TaMoS4 (P-6m2), neutral S-on-Mo antisite, 24-atom cell; PBE+D3(BJ); N(E) within ~0.4 eV of EF: 0.454 states/eV per atom
hexagonal NbMoS4 (P-6m2), Sb at the Nb position (Sb_Nb), under +3% of biaxial strain in the (0001) plane, 1 in 4; GFN1-xTB (tight binding) (remark: doubtful: it relaxed to a cell whose proportions differ from the given one's by over 8%); N(E) within ~0.4 eV of EF: 0.348 states/eV per atom
cubic Ta4InTe4Se4 (F-43m); r²SCAN (remark: doubtful); N(E) within ~0.4 eV of EF: 0.408 states/eV per atom
orthorhombic Pt2CuAl (Pmmm), under +1% of biaxial strain in the (100) plane ({110} on the underlying tetragonal axes); PBE; N(E) within ~0.4 eV of EF: 0.230 states/eV per atom
alpha-Co (P63/mmc); PBEsol; N(E) within ~0.4 eV of EF: 0.962 states/eV per atom; degree of spin polarisation around EF: -48.19 %; maximum spin magnetic moment on a single atom: 1.655 μ_B [measured: ordered moment = 1.71 μB (powder, for Co)]
tetragonal AgPt (P4/mmm); r²SCAN+rVV10 (remark: doubtful); N(E) within ~0.4 eV of EF: 0.570 states/eV per atom
tetragonal InGaSe2 (P4/mmm); MS2; N(E) within ~0.4 eV of EF: 0.379 states/eV per atom
MoW2N3 (R32); AM05; N(E) within ~0.4 eV of EF: 0.534 states/eV per atom
orthorhombic HfRu2IrO8 (Immm), As at the O position (As_O) (next to 1 Hf and 2 Ru), 1 in 16; PBEsol; N(E) within ~0.4 eV of EF: 0.518 states/eV per atom
SnGe3 (Cm); r²SCAN; N(E) within ~0.4 eV of EF: 0.063 states/eV per atom
tetragonal In2AlP2Sb (I4mm); r²SCAN+D3(BJ)+SOC; N(E) within ~0.4 eV of EF: 0.291 states/eV per atom
VNbO4 (I41md), W substituting for Nb, 16.7% W; PBEsol; N(E) within ~0.4 eV of EF: 0.427 states/eV per atom; degree of spin polarisation around EF: 59.25 %; total magnetization of the cell: 12.83 μ_B; maximum spin magnetic moment on a single atom: 1.352 μ_B